DFT results

[DFT-LDA] GaTa (Cmmm), +1.5% uniaxial strain along [010]: cell volume per atom = 16 A^3/atom
[Stillinger-Weber (force field)] Zn2SSe (Pmn21): cell volume per atom = 21 A^3/atom
[DFT (PBE)] Mg₅ZnSe₆ (Cmmm): v_t (polycrystal) = 3.035 km/s, elastic Debye temperature θ_D = 365.0 K
[DFT (PBE)] Cs2LiMnC6N6 (Fm-3m): cell volume per atom = 19 A^3/atom [measured: volume = 18.96 Å³/atom (diffraction)]
[DFT (PBE)] CrPSe₄, isolated sheet, cell parameters taken from CrPS₄: largest on-site spin moment = 2.664 μB
[LAK] Ba₂CuWSe₆ (I4/m): electronic density of states near the Fermi level (within about 0.2 eV) = 0.535 states/eV per atom
[DFT (PBE)] Hf₂P₂S (P3̄m1): elastic stiffness coefficient c44 = 39.96 GPa, ν (Hill average) = 0.303, polycrystalline longitudinal sound velocity = 3.562 km/s, v_t (polycrystal) = 1.894 km/s, elastic Debye temperature θ_D = 235.2 K
[HSE06 hybrid DFT] β-Si3N4 (P63/m), -1.6% biaxial strain in the (0001) plane: calculated band-gap energy = 5.5 eV [measured: unstrained Si3N4 (amorphous): band gap = 5.0 eV (stoichiometric)]
[HSE06@PBE] CdZn₃S₃Se (R3m), +1% (0001) biaxial strain: calculated band-gap energy = 2.5 eV
[GFN1-xTB (tight binding)] SnGe (P6₃mc): cell volume per atom = 28 A^3/atom
[PBE0] Bi₄S₃Te₃ (C2/m): calculated band-gap energy = 1.0 eV [measured: Bi2Te1.5S1.5 (alloy, R-3m): band gap = 0.2 eV (ARPES at 10-80 K)]
[PBE+D3(BJ)] trigonal Te, [11̄00]–[0001] shear strain: +4.5% (remark: doubtful): nearest-neighbor distance averaged over all atoms = 2.901 Å, minimum first-shell coordination distance d_min of Te = 2.899 Å, longest Te–X distance (X = first-shell neighbor) = 2.905 Å